Computed values

Task: estimate the r2SCAN meta-GGA result for Ti5Si in R32, no. 155.
Answer: average DOS within approximately ±0.4 eV of the Fermi level 0.868 states/eV per atom

Task: estimate the r2SCAN meta-GGA result for a neutral Rh-on-As antisite defect (RhAs) in RhFeBaAs2 in I-4m2, no. 119 (25-atom host supercell) (remark: doubtful: the cells may be in different spin or electronic states, so their differences needn't come from the stated change).
Answer: average DOS within approximately ±0.4 eV of the Fermi level 0.667 states/eV per atom and total magnetization of the cell 13.13 Bohr magnetons

Q: What does HSE06 hybrid DFT give for a Pt-on-Pd substitution (PtPd) in PdCaSi in P21/c, no. 14 (substitution level 1/8)?
A: The average DOS within approximately ±0.4 eV of the Fermi level is 0.282 states/eV per atom.

Q: What does HSE06 hybrid DFT give for Ru substituting for Co (12-fold site) in Co2Al5 in P63/mmc (1 in 8)?
A: The average DOS within approximately ±0.4 eV of the Fermi level is 0.227 states/eV per atom.

Q: What does r2SCAN+rVV10 give for a Nb-on-W substitution (Nb_W) (site 2 of 2) in VMoW2Se8 in Pmm2, no. 25 (substitution level 1/4)?
A: The average DOS within approximately ±0.4 eV of the Fermi level is 0.446 states/eV per atom.

Task: estimate the BEEF-vdW result for a neutral Sn-on-Sb antisite defect (SnSb) (site 2 of 4) in SnIn3Au4Sb4 in Cm, no. 8 (36-atom host supercell).
Answer: average DOS within approximately ±0.4 eV of the Fermi level 0.399 states/eV per atom

Task: estimate the OFR2 result for a Sn-on-Al substitution (SnAl) (8-fold site) in Al4ScY3 in P4/mmm, no. 123 (substitution level 1/16).
Answer: average DOS within approximately ±0.4 eV of the Fermi level 0.554 states/eV per atom

Task: estimate the HSE06 hybrid DFT result for a Cu-on-Au substitution (CuAu) (next to 7 Al) in Al6Au3Co in P3m1, no. 156 (substitution level 1/12).
Answer: average DOS within approximately ±0.4 eV of the Fermi level 0.171 states/eV per atom

Task: estimate the DFT-LDA result for GeSi8C in Cm, no. 8.
Answer: average DOS within approximately ±0.4 eV of the Fermi level 0.096 states/eV per atom

Q: What does r2SCAN+rVV10 give for Cr substituting for Mn in MnPtPd2 in P4/mmm (1 in 8)?
A: The average DOS within approximately ±0.4 eV of the Fermi level is 0.845 states/eV per atom, the electron spin polarization in an energy window around E_F is 1.48 %, the total magnetization of the cell is 37.29 Bohr magnetons and the maximum local spin moment is 4.231 Bohr magnetons.

Task: estimate the r2SCAN+SOC result for Sc4GeTe3 in Cmmm, no. 65.
Answer: average DOS within approximately ±0.4 eV of the Fermi level 0.497 states/eV per atom

Task: estimate the DFT (PBEsol) result for Fe3Sr2O3Se2 in Pbam, no. 55.
Answer: average DOS within approximately ±0.4 eV of the Fermi level 0.541 states/eV per atom, electron spin polarization in an energy window around E_F -47.06 % and maximum local spin moment 3.117 Bohr magnetons
Experiment gives it an ordered moment of 3.31 μB (for Fe, 20 K, neutron powder diffraction).

Q: What does r2SCAN meta-GGA give for MoNbTaP3 in P3m1, no. 156?
A: The average DOS within approximately ±0.4 eV of the Fermi level is 0.345 states/eV per atom.

Task: estimate the r2SCAN+D3(BJ) result for a neutral Mg vacancy (next to 2 Al and 10 Mg) in Mg14CuAl in P-6m2 (48-atom cell).
Answer: average DOS within approximately ±0.4 eV of the Fermi level 0.328 states/eV per atom

Task: estimate the HSE06 hybrid DFT result for Ti2Co3NiAl10 in Amm2.
Answer: average DOS within approximately ±0.4 eV of the Fermi level 0.285 states/eV per atom and mixing energy relative to TiNi2Al5 and TiCo2Al5 in the I4/mmm structure 7.384 meV atom⁻¹

Q: What does DFT (PBEsol) give for GaAl2Pt3Zr3 in Amm2, no. 38?
A: The average DOS within approximately ±0.4 eV of the Fermi level is 0.413 states/eV per atom.